First-principles data

BaCa₈AsP₅ in P1, No. 1; DFT-PBEsol; avg. distance from P to its 7 NNs: 3.002 angstrom
CuPd₂Sn in Fm3̄m, No. 225; BEEF-vdW; formation energy from the elements: -0.39 eV/atom
CsLi₂BiBr₆ in R3̄, No. 148; DFT (LDA); V/N: 33.7 A^3/atom
La₃ZnN in P4/mmm, No. 123; WC; formation energy from the elements: -0.72 eV/atom
ZrTa₂MoSi₂ in Cm, No. 8; DFT-PBEsol; polycrystalline P-wave velocity: 5.813 km/s; speed of sound (shear waves, polycrystal): 3.268 km/s; Debye temperature (elastic): 429.4 K
MnFeAl2 in P4/mmm; DFT-PBEsol; unit-cell parameter a: 2.852 angstrom; unit-cell parameter c: 5.909 angstrom; ρ: 5.691 g cm⁻³; average distance from each atom to its closest neighbor: 2.469 angstrom; shortest Al–X distance (X in the first shell): 2.437 angstrom; maximum first-shell bond length around aluminum: 2.852 angstrom
ZrSi4C5 in I-4; DFT-HSE06; calculated minimum direct band gap: 2.765 eV; Hill-averaged shear modulus G_H: 111.4 GPa; polycrystalline Young's modulus (Hill): 283.6 GPa; elastic tensor component C11: 329.2 GPa; elastic tensor component C12: 134.5 GPa; elastic tensor component C13: 154.2 GPa
TlBiS₂ in R3m, No. 160; GW (G₀W₀@HSE06); calculated minimum direct band gap: 1.215 eV; vs observed: TlBiS2 (R-3m): band gap = 0.4 eV
Li₃MoS₃F₃ in R3, No. 146; DFT (LDA) (remark: doubtful: it includes the strain energy of another functional's geometry); formation energy from the elements: -1.86 eV/atom
Cd₂Si in Fm3̄m, No. 225; PET-OMAD-S (machine-learned potential); V/N: 21.5 A^3/atom
CaGa₃ in Pm3̄m, No. 221; DFT-r2SCAN; formation energy from the elements: -0.29 eV/atom
Cs2TiSe3 in Cmcm, +1% biaxial strain in the (010) plane; DFT-r2SCAN; strain-induced change in total energy: 0.940 meV atom⁻¹; average in-plane normal stress (+ tensile, − compressive): 0.417 GPa
SnSi₅ in P3m1, No. 156, -1.5% (0001) biaxial strain; B3PW91; calculated band gap: 0.88 eV
MgB₂GeN₄ in I4̄2m, No. 121, at a pressure of 8 GPa; TM; V/N: 8.2 A^3/atom
YZn3InO6 in R3m; SevenNet-l3i5+D3(BJ) (machine-learned potential); lowest ω_opt(Γ) (< 0 if imaginary): 50.35 cm^-1
tetragonal BaWO₄; DFT-r2SCAN; unit-cell parameter a: 5.653 angstrom; unit-cell parameter c: 12.66 angstrom; ρ: 6.324 g cm⁻³; average distance from each atom to its closest neighbor: 1.952 angstrom; avg. distance from Ba to its 8 NNs: 2.764 angstrom; vs observed: a = 5.64, c = 12.689 Å (tetragonal), density = 6.4 g/cm³ (tetragonal)
Sr₂FeTaO₆ in Fm3̄m, No. 225; PET-OMat-S (machine-learned potential) (remark: not the ground state); V/N: 12.5 A^3/atom; vs observed: Sr2FeTaO6 (P21/c): volume = 12.57 Å³/atom (diffraction)
Cu₂HgIn₂Se₅ in Cm, No. 8; DFT-PBEsol; Hill-averaged shear modulus G_H: 20.43 GPa; polycrystalline Young's modulus (Hill): 55.05 GPa; isotropic Poisson ratio (VRH): 0.348; polycrystalline P-wave velocity: 3.716 km/s; speed of sound (shear waves, polycrystal): 1.796 km/s; Debye temperature (elastic): 205.6 K
NaGeN in P6₃mc, No. 186; PET-OMAD-S (machine-learned potential); formation energy from the elements: -0.23 eV/atom
MnAl in Pm3̄m, No. 221, +1% (111) biaxial strain; SCAN+rVV10; electronic density of states near the Fermi level (within about 0.2 eV): 0.517 states/eV per atom; mean Fermi velocity ⟨v_F⟩: 5.239 10⁵ m/s; spin polarization ratio near the Fermi energy: -46.19 %; largest local magnetic moment (spin contribution): 3.368 μ_B; strain-induced change in total energy: 3.239 meV atom⁻¹; average in-plane normal stress (+ tensile, − compressive): 3.630 GPa; vs observed: unstrained MnAl (τ, P4/mmm): ordered moment = 1.94 μB (for Mn)
Sr₂CaSe₃ in P3̄m1, No. 164, at the lattice parameters of Sr₂CaS₃; DFT-HSE06; calculated band gap: 2.73 eV
Cu₅Sn₂ in P4/mmm, No. 123; MACE-MPA-0 (machine-learned potential); elastic tensor component C44: 40.98 GPa; isotropic Poisson ratio (VRH): 0.381
MnP-type PtGe in Pnma, No. 62, ε_biax = +3% in the (001) plane, all other strains zero; DFT-PBEsol; lowest ω_opt(Γ) (< 0 if imaginary): 21.54 cm^-1
trigonal Ti₂C in R3̄m, No. 166; DFT-PBEsol; calculated band gap: 0.00 eV
K₃NaS₄O₁₀ in Pm, No. 6; DFT-PBEsol; avg. distance from K to its 7 NNs: 2.813 angstrom; avg. distance from Na to its 7 NNs: 2.638 angstrom
Cd3HgZn2Te5Se in Cm; DFT-PBEsol; polycrystalline P-wave velocity: 3.307 km/s; speed of sound (shear waves, polycrystal): 1.649 km/s; Debye temperature (elastic): 175.4 K
NiSnF6 in R-3; DFT-HSE06; V/N: 14.0 A^3/atom; vs observed: volume = 13.18 Å³/atom (diffraction)
Ag2ZnSnS4 in I-4, at 2 GPa; DFT-HSE06; calculated band gap: 1.72 eV
SrPbTeO₆ in P312, No. 149; r²SCAN+rVV10; V/N: 15.0 A^3/atom
ZrTa₃Ge₄Te₄ in I4mm, No. 107; r²SCAN+D3(BJ); electronic density of states near the Fermi level (within about 0.4 eV): 0.389 states/eV per atom; highest Gamma-point phonon wavenumber of the calculated cell: 285.0 cm^-1
Be3Sb2 in P-3m1; DFT-PBEsol; ρ: 5.393 g cm⁻³; average distance from each atom to its closest neighbor: 2.446 angstrom; unit-cell parameter a: 3.820 angstrom; unit-cell parameter c: 6.594 angstrom; mean first-shell distance at the Be site: 2.541 angstrom
HfRhNiSn in F-43m; DFT (LDA) (remark: without LO-TO splitting); highest Γ-point phonon frequency: 176 cm^-1